{"formula": "Sr₃HfTiGeO₉", "sg": "P3m1", "xc": "r2SCAN", "modulus of rigidity [GPa]": 115, "Young's modulus E [GPa]": 286}
{"formula": "NaY₁₁Zr₃TcO₂₄", "sg": "P1", "xc": "r2SCAN", "bulk modulus B [GPa]": 143}
{"formula": "AuTaNb₂O₈", "sg": "C2/c", "xc": "r2SCAN", "modulus of rigidity [GPa]": 27, "Young's modulus E [GPa]": 69}
{"formula": "antiferroelectric potassium cyanide", "xc": "r2SCAN", "average volume per atom [Å³/atom]": 22.6}
{"formula": "NiSnP₂S₆", "sg": "R3", "xc": "HSE06", "theoretical band gap [eV]": 1.45}
{"formula": "YAu₃Zn₂(0001)", "sg": "P3̄m1", "xc": "the study of adsorption in HSE06+D4 (starting from r2SCAN's structures)", "H adsorption energy (HSE06+D4) [eV]": 0.01, "ΔE_ads(CO) at the HSE06-D4 level [eV]": -0.56, "E_ads(H) − E_ads(CO) (HSE06+D4) [eV]": 0.57}
{"formula": "La₅Sc(001)", "sg": "Cmcm", "xc": "r2SCAN", "remark": "on the La2Sc side of (001), next to La and Sc", "DFT-r2SCAN energy of side-by-side CH₄ dissociation products [eV]": -1.26}
{"formula": "Sr₁₆LaHf₁₅O₄₇F", "sg": "P1", "xc": "r2SCAN0", "formation energy per atom [eV/atom]": -3.67}
{"formula": "Y2RuIr", "sg": "Fm-3m", "case": "(110) surface", "xc": "r2SCAN", "remark": "on (110), C next to Ru and Y, H to Ru", "DFT-r2SCAN reaction barrier for CH₄ dissociation from the adsorbed molecular precursor [eV]": 0.12, "r²SCAN transition state energy for dissociative chemisorption of CH₄ [eV]": -0.13}
{"formula": "Hf₉Zr₁₂N₂₂", "sg": "P3̄m1", "xc": "r2SCAN", "average volume per atom [Å³/atom]": 12.0}
{"formula": "ScFe₄P₂(201)", "sg": "P4₂/mnm", "xc": "r2SCAN", "workfunction [eV]": 4.21}
{"formula": "t-lanthanum niobate", "xc": "evGW0 from r2SCAN", "E_g^dir (evGW₀) [eV]": 6.78, "observed": "LaNbO4 (monoclinic fergusonite, C2/c): band gap 4.35 eV (powder, UV-vis diffuse reflectance)"}